Compound  Symmetry  System  Theory  Remark  Result  measured
zirconium cobalt hydride (ZrCoH$_{3}$)  Cmcm  (1 0 0)-oriented surface, 3.5 Å film  CHGNet 0.3.0 (machine-learned potential)  -  surface energy 0.7 J/m2  -
cubic SrTiO3  Pm-3m  neutral O vacancy, 35-atom cell, from the pure elements  MACE-MPA-0 (machine-learned potential)  -  formation energy 4.7 eV  -
tetragonal tungsten trioxide  P4/nmm  neutral copper interstitial defect, 32-atom cell, O-rich  r2SCAN+rVV10  -  formation energy 1.2 eV  -
In2 Li1  P$\bar{3}$m1  (0001)-oriented surface, 21.7 Å film  PBE+D3(BJ)  -  work function 4.2 eV  -
beta-silicon nitride  P6$_{3}$/m  silicon-site aluminum, 1 in 12  DFT (PBE)  doubtful: the moment doesn't fit the electron count, so bands are partly filled on this k-mesh  net spin moment of the cell 0.776 μB; largest spin moment on one atom 0.134 μB  -
Pd1 Pt3 Si2 Sn2 Ti4  Cmm2  -  DFT (PBEsol)  -  hole mass (harmonic mean over directions) 0.802 m_e; energy of mixing from Ti4PdPt3Sn4 and Ti4PdPt3Si4 in the P-43m structure 21.44 meV/atom  -
C  Fd-3m  (111) surface, 16.4 Å film, hydrogen-capped  DFT (LDA)  doubtful: it includes the strain energy of another functional's geometry  surface energy relative to the bulk and H2 molecules -1.060 J/m²  -
Hf1 O5 Se1 Zr1  -  freestanding sheet  DFT (PBE)  doubtful  electron affinity 4.2 eV  -
As1 In4 N3  Cm  -  DFT (PBEsol)  -  lattice constant a 13.79 Å; lattice constant b 3.676 Å; lattice constant c 6.461 Å; density 6.574 g/cm³; mean distance to the nearest neighbour 2.228 Å; β of the conventional cell 117.3 °  -
ordered In$_{0.5}$Ga$_{0.5}$N  P3m1  neutral gallium monovacancy, 36-atom cell, from the pure elements  MACE-MPA-0 (machine-learned potential)  -  formation energy 5.6 eV  -
B33 ZrNi  -  -  DFT (PBE)  -  formation energy -0.5 eV/atom  formation enthalpy = -101 kJ/mol, or -0.5234 eV/atom (298 K, direct synthesis calorimetry)
Cl6 Mg2 Zn1  -  chlorine-site sulfur (next to 1 Mg and 2 Zn) in a sheet, 1 in 18  HSE06@PBE  doubtful  ionization potential 8.3 eV  -
ordered GeS$_{0.5}$Se$_{0.5}$  -  neutral sulfur-on-selenium antisite in a sheet, 36-atom cell  DFT (PBEsol)  -  theoretical widest gap near the Fermi level 1.057 eV; theoretical gap between filled and empty levels 1.057 eV  -
Ag2 Au1 Mg3 Y3  Amm2  -  DFT (PBEsol)  -  volume 22 Å³/atom  -
tin diselenide (SnSe$_{2}$)  Fd$\bar{3}$m  (0 0 1)-oriented surface, 5.5 Å film  DFT (r2SCAN)  -  theoretical smallest direct gap 1.011 eV  bulk SnSe2 (P-3m1): smallest direct gap = 1.62 eV (optical measurement)
SnSe  -  (001) film, about 12 Å thick, with S for the outermost Se  rev-vdW-DF2  -  mean distance to the nearest neighbour 2.666 Å; height between the outermost atoms 8.932 Å; distance from a replaced site to the nearest atom of the rest of the film 2.607 Å  -
Ag1 Ba1 Ge1 Li1 Se4  I$\bar{4}$  -  DFT (PBEsol)  -  volume 25 Å³/atom  -
rutile MgF2  P42/mnm  neutral Mg vacancy, under +1.5% of biaxial strain in the (001) plane, 24-atom cell  DFT (PBE)  -  mean outward shift of the defect site's first shell of neighbours 0.181 Å; largest shift of a host atom 0.197 Å  -
Li2Mg  Cmcm  -  DFT (PBEsol)  -  density of states within about 0.2 eV of the Fermi level 0.489 states/eV per atom  -
ordered Hf$_{0.5}$Ti$_{0.5}$Mo$_{0.5}$W$_{0.5}$O$_{4}$  Pm  -  SCAN  -  magnetic moment 0.2 μB/atom  -
Co1 Fe5 Ni4  P2/m  (1 1 0)-oriented surface, 4.3 Å film  DFT (PBEsol)  -  surface energy 2.8 J/m2  -
I1 P1 Zr1  P3m1  -  r2SCAN+rVV10  -  electron effective mass 0.78 m_e  -
N3 Nb1 Ta5  Cm  neutral interstitial tantalum, 27-atom cell  DFT (LDA)  -  density of states within about 0.4 eV of the Fermi level 0.433 states/eV per atom  -
hexagonal GaTe  P63/mmc  sheet, 2 layers  PBE+D4  -  electron affinity 4.1 eV  -
Bi1 Sb1 Te4  C2/m  (0 1 0)-oriented surface, 9.2 Å film  DFT (r2SCAN)  -  ionization potential 4.2 eV  -
Bi1 I6 Sb1  R3  freestanding sheet, 2 layers  PBE+D3(BJ)  -  cleavage energy 0.2 J/m2  -
Ga3AlP2As2  Cm  (010) surface, 3.9 Å film  DFT (PBEsol)  -  ionization potential 5.5 eV  -
rock-salt HfN  Fm-3m  -  RPBE  -  density of states within about 0.2 eV of the Fermi level 0.311 states/eV per atom; mean Fermi velocity 10.67 10⁵ m/s  -
PtAs2  Pa-3  -  DFT (PBEsol)  -  bulk modulus 155 GPa  bulk modulus = 224 GPa (cubic pyrite, powder, synchrotron X-ray diffraction in diamond anvil cell)
ordered MgS$_{0.5}$Se$_{0.5}$  P3m1  -  DFT (PBE)  -  volume 25 Å³/atom  -
alpha-tantalum hemicarbide  -  (10$\bar{1}$0)-oriented surface, 5.4 Å film  MACE-MPA-0 (machine-learned potential)  -  surface energy 3.1 J/m2  -
chalcopyrite cadmium silicon arsenide  -  -  SevenNet-0 (machine-learned potential)  -  shear modulus (Hill average) 17.42 GPa; Young's modulus (Hill average) 47.50 GPa; elastic constant C11 79.14 GPa; elastic constant C12 53.04 GPa; elastic constant C13 48.53 GPa; elastic constant C33 66.94 GPa  -